Sc(IO3)3 (P63): theory against experiment

Band gap
- calculated, HSE03: 4.43 eV
- calculated, G0W0 with spin-orbit coupling: 6.12 eV
- calculated, WC: 3.18 eV
- calculated, PBEsol: 3.27 eV
- calculated, r²SCAN: 4.27 eV
- calculated, LDA: 2.16 eV
- experiment: 4.52 eV (UV-vis-NIR optical absorption edge)